Ag2GeTeSe2 (space group #44) by r²SCAN => net spin moment 0.0 μB/atom
Zr4CN3 (space group R-3m) by r²SCAN => logarithmic average phonon frequency ω_log in r2SCAN 31.6 meV, London magnetic penetration depth of the defect-free crystal from r2SCAN 37 nm, ξ0 (clean limit, r2SCAN) 92 nm, relative spread of the superconducting gap Δk across the Fermi surface in r2SCAN 50 %, λ⟨ω²⟩ (r2SCAN) 1116 meV²
KTi4O8 (space group I4/m) by r²SCAN (remark: the magnetic order is undecided) => net spin moment 0.1 μB/atom
TaRhGa (space group #194) by r²SCAN+rVV10 => compression modulus 219 GPa
InGa3N4 (space group #31) by r²SCAN with independent particles and G0W0's gap => difference in optical absorption threshold between polarizations 0.06 eV, high-frequency dielectric constant ε∞ in the independent-particle approximation 5.26, maximum theoretical power conversion efficiency (PCE) of a solar absorber layer 500 nm thick 11.3 %, linear absorption coefficient at a wavelength of 589 nm 0.00 per μm
Sc2HfS4 (space group #65) by r²SCAN => compression modulus 79 GPa
Zn3BeSe4 (space group #215) by r²SCAN => κph,a (300 K, r2SCAN BTE) 15.97 W/(m K), phonon thermal conductivity along b at room temperature from r²SCAN Boltzmann transport calculations 15.97 W/(m K), r2SCAN BTE lattice thermal conductivity along c at room temperature 15.97 W/(m K), phonon mean free path at 50% cumulative lattice thermal conductivity at room temperature (BTE, r2SCAN) 125.0 nm, average lattice thermal conductivity κL at room temperature without isotope scattering (Boltzmann transport equation, r2SCAN) 17.24 W/(m K), relative weight of four-phonon processes in the scattering of heat-conducting phonons at room temperature (r2SCAN Boltzmann transport) 13.2 %
antiperovskite Ti3TlN (310) surface by r²SCAN => surface energy σ 1.9 J/m²
Li4Mn3O8 (space group #166) by r²SCAN+U => calculated smallest direct band-gap energy Eg,dir 2.37 eV
SrCa2CdO4 (space group #65) by HSEsol => formation energy per atom -2.5 eV atom⁻¹
rhombohedral indium sesquioxide by PBE0 (remark: without LO-TO splitting) => top zone-centre optical mode 623 1/cm [observed: highest zone-centre phonon = 590.3 cm⁻¹ (powder, room-temperature Raman scattering)]
MgZn3Se4 (space group I-42m) by PBEsol, with the gap widened to HSE06's => ion-clamped dielectric constant (Eg increased to the HSE06 value) 5.6, static dielectric constant ε0 with a scissor correction to the HSE06 gap 8.6